Benchmark for Nd3MnBi5 (P63/mcm)

Lattice constant a: calculated: PBE 9.641 Å | lab: 9.544 Å (193 K, diffraction)
Lattice constant c: calculated: PBE 6.562 Å | lab: 6.409 Å (193 K, diffraction)
Volume: calculated: PBEsol 27.67 Å³/atom; PBE 29.34 Å³/atom; r²SCAN+rVV10 28.67 Å³/atom | lab: 28.09 Å³/atom (193 K, diffraction)